Calculated properties

r2SCAN meta-GGA gives a (411)-oriented surface of orthorhombic Pd4Sb4Sr3 (Immm, #71) a work function of 3.47 eV.
r2SCAN meta-GGA predicts that FeCo6Al3 (P21/m) has a shear modulus of 117 GPa and a Young's modulus of 292 GPa.
r2SCAN meta-GGA gives a (20-1)-oriented surface of monoclinic Co2Fe8Si (C2/m, #12) a surface energy of 2.42 J/m2.
r2SCAN meta-GGA gives monoclinic PSe4Th5 (C2/m, #12) a density of 9.60 g/cm³, an energy above competing phases of 2 meV/atom, a cohesive energy of 6.07 eV/atom and a states at Fermi level of 0.68 per eV per atom.
GGA-PBEsol predicts that monoclinic Mg31P32Ru32Si (Cm, #8) has an energy of formation of -0.65 eV/atom.
r2SCAN+U predicts that trigonal B4Fe3GdO12 (P3121, #152) has a volume of 10.0 Å³/atom. Measurements on B4Fe3GdO12 (P3121) find a volume of 9.90 Å³/atom (90 K, diffraction).
r2SCAN meta-GGA gives orthorhombic IrLaNi (Imma, #74) an energy of formation of -0.57 eV/atom.
r2SCAN meta-GGA predicts that a (110)-oriented surface of cubic B6Na (Pm-3m, #221) has a surface energy of 1.74 J/m2.
the study of a defect in HSE06 (with r2SCAN+rVV10's lattice and size correction) predicts that the P_{i} defect in monoclinic Se2TeZn3 (Cc, #9) has a defect's donor level by HSE06, below the conduction-band bottom of 1.17 eV, a defect's acceptor level by HSE06, above the valence-band top of 1.43 eV and a defect's deepest level by HSE06, from the nearer band edge of 1.10 eV.
r2SCAN+U predicts that triclinic CuGd3O6 (P-1, #2) has a bulk modulus of 137 GPa.
r2SCAN meta-GGA gives Pt4Zn3Ga (I4/mmm) a density of 15.22 g/cm³, an energy above competing phases of 13 meV/atom, a cohesive energy of 4.39 eV/atom and a states at Fermi level of 0.19 per eV per atom.
r2SCAN meta-GGA gives a (120)-oriented surface of orthorhombic CdCs2Te2 (Ibam, #72) a surface energy of 0.16 J/m2.